Q: What does DFT-r2SCAN give for Be2Zn3S5 in R3m (+1.2% uniaxial strain along [0001])?
A: The mean atomic volume is 18 Å^3/atom.

Task: estimate the DFT-PBEsol result for Li4Zn5 in I4/mmm.
Answer: mean atomic volume 14 Å^3/atom

Q: What does PET-MAD-S 1.6 (machine-learned potential) give for As3Ba2Mn2PRh2 in C2, monoclinic (at 3 GPa)?
A: The mean atomic volume is 20 Å^3/atom.

Task: estimate the DFT-r2SCAN result for Ga2MgN4Sn in Pmm2, orthorhombic.
Answer: mean atomic volume 12 Å^3/atom

Q: What does DFT-r2SCAN give for BaFeP2Pt in F222, orthorhombic?
A: The mean atomic volume is 20 Å^3/atom.

Q: What does DFT-r2SCAN give for Ge2W in I4/mmm, tetragonal (+3.6% biaxial strain in the (001) plane)?
A: The mean atomic volume is 16 Å^3/atom.

Q: What does DFT-r2SCAN give for Bi2Se3 in P21/m, monoclinic?
A: The mean atomic volume is 32 Å^3/atom.
Experiment gives Bi2Se3 (R-3m) a volume of 28.38 Å³/atom (diffraction).

Task: estimate the DFT-PBEsol result for Cu4Cd3GeBi4 in P-43m.
Answer: mean atomic volume 22 Å^3/atom

Task: estimate the PET-MAD-S 1.6 (machine-learned potential) result for O6WY2 in C2/m, monoclinic.
Answer: mean atomic volume 13 Å^3/atom
In experiments on O6WY2 (P212121), the volume is 12.98 Å³/atom (diffraction).

Task: estimate the rSCAN result for TiIrGa in P63/mmc.
Answer: mean atomic volume 15 Å^3/atom

Q: What does DFT-HSE06 give for NbCo in R-3m?
A: The mean atomic volume is 15 Å^3/atom.

Q: What does SevenNet-0 (machine-learned potential) give for Fe5Co3NiPd in Cm (+1.5% uniaxial strain along [010])?
A: The mean atomic volume is 12 Å^3/atom.

Q: What does PET-OMat-S (machine-learned potential) give for Co8Cr in I4/mmm, tetragonal?
A: The mean atomic volume is 11 Å^3/atom.

Task: estimate the PET-OMat-S+D3(BJ) (machine-learned potential) result for Br4Sn in C2/c, monoclinic (at 8 GPa).
Answer: mean atomic volume 26 Å^3/atom
Measurements on Br4Sn (P21/c) at ambient pressure find a volume of 38.96 Å³/atom (diffraction).

Task: estimate the DFT-r2SCAN result for Au2Cu3Pd3 in Cmmm, orthorhombic (-1% biaxial strain in the (001) plane).
Answer: mean atomic volume 14 Å^3/atom

Q: What does DFT-r2SCAN give for As2Hf3Sb2Zr in P-6m2, hexagonal?
A: The mean atomic volume is 22 Å^3/atom.

Task: estimate the vdW-DF2 result for Ca3Cu2Zn2P4 in P-3m1.
Answer: mean atomic volume 20 Å^3/atom
Experimentally, it has a volume of 18.71 Å³/atom (diffraction).

Q: What does PET-OMAD-S (machine-learned potential) give for Pb4Sn3S6Se in Cm (+1% uniaxial strain along [010])?
A: The mean atomic volume is 25 Å^3/atom.

Q: What does DFT-r2SCAN give for Ba3OS4Si in R3m, rhombohedral (at 0.5 GPa)?
A: The mean atomic volume is 28 Å^3/atom.

Task: estimate the DFT-PBEsol result for CoIr2Zr4 in R-3m, rhombohedral (+1% biaxial strain in the (0001) plane).
Answer: mean atomic volume 19 Å^3/atom

Q: What does GAM give for inverse Heusler Fe2CoSi in F-43m (+3% biaxial strain in the (001) plane)?
A: The mean atomic volume is 11 Å^3/atom.

Q: What does SevenNet-l3i5+D3(BJ) (machine-learned potential) give for BaCa2GaO4F in I4/mcm?
A: The mean atomic volume is 14 Å^3/atom.

Q: What does r2SCAN+rVV10 give for AgBrOPb in P4/nmm, tetragonal (at 4 GPa)?
A: The mean atomic volume is 23 Å^3/atom.

Task: estimate the PET-OMat-S (machine-learned potential) result for Y3Hg4Al2 in C2/m.
Answer: mean atomic volume 23 Å^3/atom

Q: What does rev-vdW-DF2 give for As2SSe2 in R-3m (+1.2% uniaxial strain along [11-20])?
A: The mean atomic volume is 22 Å^3/atom.

Q: What does DFT-r2SCAN give for Ba2GaNbO6 in Fm-3m?
A: The mean atomic volume is 13 Å^3/atom.

Q: What does DFT-r2SCAN give for beta-Bi2O3 (+1% uniaxial strain along [110])?
A: The mean atomic volume is 17 Å^3/atom.
Experimentally, unstrained Bi2O3 (P-421c) has a volume of 16.91 Å³/atom (diffraction).

Task: estimate the DFT-r2SCAN result for Ga2InN5Sc2 in I4mm, tetragonal.
Answer: mean atomic volume 11 Å^3/atom

Task: estimate the rev-vdW-DF2 result for Ac2I2Si in P-3m1, trigonal (-1% biaxial strain in the (0001) plane).
Answer: mean atomic volume 40 Å^3/atom

Task: estimate the DFT-r2SCAN result for In2N4ScY in R3m, rhombohedral (+2% biaxial strain in the (0001) plane).
Answer: mean atomic volume 13 Å^3/atom

Task: estimate the DFT-r2SCAN result for scheelite O4ScV (-0.5% biaxial strain in the (001) plane).
Answer: mean atomic volume 10 Å^3/atom
In experiments on unstrained O4ScV (I41/amd), the volume is 11.72 Å³/atom (diffraction).

Q: What does SevenNet-l3i5 (machine-learned potential) give for Mn8NbNi3 in P3m1, trigonal?
A: The mean atomic volume is 12 Å^3/atom.